DFT-PBEsol gives trigonal ordered CuCl0.5I0.5 (P3m1) a lattice constant a of 3.989 Å, a lattice constant c of 6.509 Å, a density of 5.358 g/cm³ and a mean distance to the nearest neighbour of 2.365 Å.
DFT-PBE predicts that CdZn3O4 (Cm) has a lattice constant a of 12.38 Å, a lattice constant b of 3.364 Å, a lattice constant c of 5.860 Å, a density of 5.734 g/cm³, a mean distance to the nearest neighbour of 2.026 Å and a β of the conventional cell of 117.9 °.
DFT-PBEsol gives orthorhombic NaMgHBr2 (Pmmm) (external pressure of 1.5 GPa) a lattice constant a of 3.660 Å, a lattice constant b of 3.701 Å, a lattice constant c of 7.349 Å, a density of 3.471 g/cm³, a mean distance to the nearest neighbour of 2.435 Å and a shortest distance from H to its first shell of neighbours of 1.830 Å.
DFT-PBEsol gives NiCu2Al (P2/m) a lattice constant a of 4.170 Å, a lattice constant b of 2.706 Å, a lattice constant c of 4.295 Å, a density of 7.525 g/cm³, a mean distance to the nearest neighbour of 2.486 Å and a β of the conventional cell of 104.4 °.
DFT-r2SCAN predicts that PbZnSSe (P4/mmm) has a lattice constant a of 3.988 Å, a lattice constant c of 5.810 Å, a density of 6.895 g/cm³ and a mean distance to the nearest neighbour of 2.820 Å.
DFT (LDA) predicts that rhombohedral Fe2Pt3 (R-3m) (biaxially strained by -1.5% in the (0001) plane) has a lattice constant a of 2.673 Å, a lattice constant c of 32.61 Å, a density of 17.20 g/cm³, a mean distance to the nearest neighbour of 2.564 Å, a shortest distance from Pt to its first shell of neighbours of 2.572 Å and a longest distance from Pt to its first shell of neighbours of 2.849 Å.
Measurements on LiCaN (Pnma) find a = 8.493, b = 3.682, c = 5.55 Å (powder X-ray diffraction, on the paper's own axes). DFT-PBEsol gives LiCaN (Pnma) (+1% biaxial strain in the (001) plane) a lattice constant a of 8.497 Å, a lattice constant b of 3.666 Å, a lattice constant c of 5.447 Å, a density of 2.389 g/cm³, a mean distance to the nearest neighbour of 2.199 Å and a shortest distance from Li to its first shell of neighbours of 2.085 Å.
DFT-PBE predicts that Ti3C2 (R3m) has a lattice constant a of 3.092 Å, a lattice constant c of 22.05 Å, a density of 4.572 g/cm³, a mean distance to the nearest neighbour of 2.096 Å, a shortest distance from Ti to its first shell of neighbours of 2.059 Å and a longest distance from Ti to its first shell of neighbours of 2.216 Å.